First-principles data

Compound, Symmetry, System, measured, Functional, Result
AuAsTe, C2/c, temperature: 300, -, Boltzmann equation in r2SCAN+rVV10, "r2SCAN BTE lattice thermal conductivity at 300 K, averaged over x, y and z 3.77 W/m·K; worst-direction phonon thermal conductivity k_ph at 300 K (Boltzmann transport, r2SCAN) 1.95 W/m·K; lattice thermal conductivity anisotropy ratio κ_max/κ_min at 300 K (BTE, r2SCAN) 2.60; mean fractional phonon linewidth at T = 300 K from r²SCAN Boltzmann transport calculations 0.85 %; ratio of coherence conductivity κ_c to total lattice thermal conductivity κ_L at 300 K (BTE with the r2SCAN functional) 1.61 %"
Mg3Ta6O11, "P-3m1, no. 164", temperature: 300, -, Boltzmann equation in r2SCAN, "r2SCAN BTE lattice thermal conductivity at 300 K, averaged over x, y and z 16.99 W/m·K; worst-direction phonon thermal conductivity k_ph at 300 K (Boltzmann transport, r2SCAN) 13.77 W/m·K; lattice thermal conductivity anisotropy ratio κ_max/κ_min at 300 K (BTE, r2SCAN) 1.35; mean fractional phonon linewidth at T = 300 K from r²SCAN Boltzmann transport calculations 0.87 %; ratio of coherence conductivity κ_c to total lattice thermal conductivity κ_L at 300 K (BTE with the r2SCAN functional) 1.36 %"
ordered Hg0.5Zn0.5Te, "R3m, no. 160", temperature: 300, -, Boltzmann equation in r2SCAN, "r2SCAN BTE lattice thermal conductivity at 300 K, averaged over x, y and z 1.67 W/m·K; worst-direction phonon thermal conductivity k_ph at 300 K (Boltzmann transport, r2SCAN) 1.30 W/m·K; lattice thermal conductivity anisotropy ratio κ_max/κ_min at 300 K (BTE, r2SCAN) 1.42; mean fractional phonon linewidth at T = 300 K from r²SCAN Boltzmann transport calculations 4.95 %; ratio of coherence conductivity κ_c to total lattice thermal conductivity κ_L at 300 K (BTE with the r2SCAN functional) 4.27 %"
La3Au3BiSb3, R3c, temperature: 300, -, Boltzmann equation in r2SCAN, "r2SCAN BTE lattice thermal conductivity at 300 K, averaged over x, y and z 1.44 W/m·K; worst-direction phonon thermal conductivity k_ph at 300 K (Boltzmann transport, r2SCAN) 1.40 W/m·K; lattice thermal conductivity anisotropy ratio κ_max/κ_min at 300 K (BTE, r2SCAN) 1.09; mean fractional phonon linewidth at T = 300 K from r²SCAN Boltzmann transport calculations 1.62 %; ratio of coherence conductivity κ_c to total lattice thermal conductivity κ_L at 300 K (BTE with the r2SCAN functional) 8.83 %"
ZnBe2S3, "I-4m2, no. 119", "temperature: 300, grain: 20", -, Boltzmann equation in r2SCAN, "r2SCAN BTE lattice thermal conductivity at 300 K, averaged over x, y and z 29.16 W/m·K; worst-direction phonon thermal conductivity k_ph at 300 K (Boltzmann transport, r2SCAN) 18.04 W/m·K; lattice thermal conductivity anisotropy ratio κ_max/κ_min at 300 K (BTE, r2SCAN) 1.92; mean fractional phonon linewidth at T = 300 K from r²SCAN Boltzmann transport calculations 0.62 %; ratio of coherence conductivity κ_c to total lattice thermal conductivity κ_L at 300 K (BTE with the r2SCAN functional) 0.49 %; mean phonon thermal conductivity κ_ph at 300 K and 20 nm grain size calculated with the r2SCAN functional 6.1 W/m·K"
AlSbO4, Cmmm, "temperature: 300, grain: 20", -, Boltzmann equation in r2SCAN, "r2SCAN BTE lattice thermal conductivity at 300 K, averaged over x, y and z 43.90 W/m·K; worst-direction phonon thermal conductivity k_ph at 300 K (Boltzmann transport, r2SCAN) 27.70 W/m·K; lattice thermal conductivity anisotropy ratio κ_max/κ_min at 300 K (BTE, r2SCAN) 2.11; mean fractional phonon linewidth at T = 300 K from r²SCAN Boltzmann transport calculations 0.76 %; ratio of coherence conductivity κ_c to total lattice thermal conductivity κ_L at 300 K (BTE with the r2SCAN functional) 0.62 %; mean phonon thermal conductivity κ_ph at 300 K and 20 nm grain size calculated with the r2SCAN functional 12.5 W/m·K"
MgBeSe2, "I-42d, no. 122", temperature: 300, -, Boltzmann equation in r2SCAN+rVV10, "r2SCAN BTE lattice thermal conductivity at 300 K, averaged over x, y and z 18.59 W/m·K; lattice thermal conductivity along the least conductive direction at 300 K (dispersion-corrected r2SCAN) 17 W/m·K; lattice thermal conductivity anisotropy ratio κ_max/κ_min at 300 K (BTE, r2SCAN) 1.14; mean fractional phonon linewidth at T = 300 K from r²SCAN Boltzmann transport calculations 0.60 %; ratio of coherence conductivity κ_c to total lattice thermal conductivity κ_L at 300 K (BTE with the r2SCAN functional) 1.00 %"
La2Zr2O5S2, I4/mmm, temperature: 300, -, Boltzmann equation in r2SCAN, "r2SCAN BTE lattice thermal conductivity at 300 K, averaged over x, y and z 7.67 W/m·K; r2SCAN phonon thermal conductivity κ_ph in the direction of poorest heat conduction at 300 K 4.10 W/m·K; lattice thermal conductivity anisotropy ratio κ_max/κ_min at 300 K (BTE, r2SCAN) 2.30; mean fractional phonon linewidth at T = 300 K from r²SCAN Boltzmann transport calculations 2.20 %; ratio of coherence conductivity κ_c to total lattice thermal conductivity κ_L at 300 K (BTE with the r2SCAN functional) 3.00 %"
trimagnesium dibismuthide, "I-42d, no. 122", temperature: 300, "Mg3Bi2 (P-3m1): thermal conductivity = 2.36 W/(m K) (in the basal plane, 300 K, less the electrons' part, PPMS thermal transport)", Boltzmann equation in r2SCAN, "r2SCAN BTE lattice thermal conductivity at 300 K, averaged over x, y and z 2.06 W/m·K; worst-direction phonon thermal conductivity k_ph at 300 K (Boltzmann transport, r2SCAN) 1.79 W/m·K; lattice thermal conductivity anisotropy ratio κ_max/κ_min at 300 K (BTE, r2SCAN) 1.22; mean fractional phonon linewidth at T = 300 K from r²SCAN Boltzmann transport calculations 1.86 %; ratio of coherence conductivity κ_c to total lattice thermal conductivity κ_L at 300 K (BTE with the r2SCAN functional) 6.03 %"
digallium pentatelluride, "I4/m, no. 87", temperature: 300, -, Boltzmann equation in r2SCAN+rVV10, "r2SCAN BTE lattice thermal conductivity at 300 K, averaged over x, y and z 3.12 W/m·K; worst-direction phonon thermal conductivity k_ph at 300 K (Boltzmann transport, r2SCAN) 2.55 W/m·K; lattice thermal conductivity anisotropy ratio κ_max/κ_min at 300 K (BTE, r2SCAN) 1.66; mean fractional phonon linewidth at T = 300 K from r²SCAN Boltzmann transport calculations 1.16 %; ratio of coherence conductivity κ_c to total lattice thermal conductivity κ_L at 300 K (BTE with the r2SCAN functional) 1.54 %"
Cs2NiSe16, "P-4b2, no. 117", temperature: 300, -, Boltzmann equation in r2SCAN+rVV10, "r2SCAN BTE lattice thermal conductivity at 300 K, averaged over x, y and z 0.29 W/m·K; worst-direction phonon thermal conductivity k_ph at 300 K (Boltzmann transport, r2SCAN) 0.21 W/m·K; lattice thermal conductivity anisotropy ratio κ_max/κ_min at 300 K (BTE, r2SCAN) 1.51; average frequency-normalised phonon broadening at 300 K from r2SCAN including dispersion interactions 5.9 %; coherence fraction κ_C/(κ_P + κ_C) at 300 K in vdW-corrected r2SCAN 55 %"
CsBaVSe4, Pnma, temperature: 300, -, Boltzmann equation in r2SCAN, "r2SCAN BTE lattice thermal conductivity at 300 K, averaged over x, y and z 0.23 W/m·K; worst-direction phonon thermal conductivity k_ph at 300 K (Boltzmann transport, r2SCAN) 0.18 W/m·K; lattice thermal conductivity anisotropy ratio κ_max/κ_min at 300 K (BTE, r2SCAN) 1.77; mean fractional phonon linewidth ⟨Γ/ω⟩ at T = 300 K from r²SCAN 7.9 %; relative coherence contribution to the lattice thermal conductivity at 300 K (r2SCAN) 45 %"